Computed values

Q: What does HSE06 give for NaIrSe2 in R-3m?
A: The calculated minimum vertical gap between the valence and conduction bands is 1.90 eV and the calculated band gap with SOC is 1.76 eV.

Q: What does r2SCAN+U give for Gd2W4O15 in P21/c?
A: The calculated minimum vertical gap between the valence and conduction bands is 4.52 eV and the calculated band gap with SOC is 4.40 eV.

Task: estimate the r²SCAN result for TlBeAsO4 in Pna21.
Answer: calculated minimum vertical gap between the valence and conduction bands 4.30 eV

Task: estimate the HSE06 result for CrIrSb4C6O6F26 in P1.
Answer: calculated minimum vertical gap between the valence and conduction bands 4.33 eV

Q: What does HSE06 give for AgCuMgSnTe4 in I-4?
A: The calculated minimum vertical gap between the valence and conduction bands is 0.87 eV and the calculated band gap with SOC is 0.64 eV.

Q: What does HSE06 give for calcium titanate in R-3?
A: The calculated minimum vertical gap between the valence and conduction bands is 5.43 eV.
As measured, CaTiO3 (orthorhombic perovskite, Pnma) has a smallest direct gap of 3.5 eV (Gamma-Gamma, approximate).

Task: estimate the HSE06 result for Ag2P3 in C2/m.
Answer: calculated minimum vertical gap between the valence and conduction bands 1.56 eV

Q: What does HSE06 give for BaZn2O3 in Cmc21?
A: The calculated minimum vertical gap between the valence and conduction bands is 3.53 eV.

Task: estimate the HSE06 result for Mn3Nb6O11 in P-3m1.
Answer: calculated minimum vertical gap between the valence and conduction bands 1.67 eV

Q: What does HSE06 give for CuAlGeSe4 in I-4?
A: The calculated minimum vertical gap between the valence and conduction bands is 2.09 eV and the calculated band gap with SOC is 1.94 eV.
Measurements on CuAlGeSe4 (tetragonal) find a band gap of 2.25 eV.

Q: What does HSE06 give for YTOS in I4/mmm?
A: The calculated minimum vertical gap between the valence and conduction bands is 1.97 eV and the calculated band gap with SOC is 1.92 eV.
Experimentally, it has a band gap of 1.9 eV (Ruddlesden-Popper type layered perovskite, tetragonal, powder, UV-vis diffuse reflectance spectroscopy) and a band gap of 1.9 eV.

Q: What does HSE06 give for CuCdGaS3 in Cm?
A: The calculated minimum vertical gap between the valence and conduction bands is 1.46 eV.

Task: estimate the HSE06 result for CoSb2-type iridium pernitride.
Answer: calculated minimum vertical gap between the valence and conduction bands 1.75 eV and calculated band gap with SOC 1.11 eV

Q: What does HSE06 give for Be2PN3 in Cmc21?
A: The calculated minimum vertical gap between the valence and conduction bands is 6.50 eV, the ρ is 3.25 g/cm^3 and the decomposition energy (negative if stable) is -160 meV atom⁻¹.

Task: estimate the r2SCAN+rVV10 result for Cu2InGaTe4 in I-4.
Answer: calculated minimum vertical gap between the valence and conduction bands 0.64 eV
Measurements on Cu2InGaTe4 (alloy, I-42d) find a band gap of 1.27 eV (film, optical absorption).

Q: What does HSE06 give for In3SbO7 in Cmcm?
A: The calculated minimum vertical gap between the valence and conduction bands is 2.51 eV, the calculated band gap with SOC is 2.34 eV, the ρ is 7.21 g/cm^3 and the decomposition energy (negative if stable) is 64 meV atom⁻¹.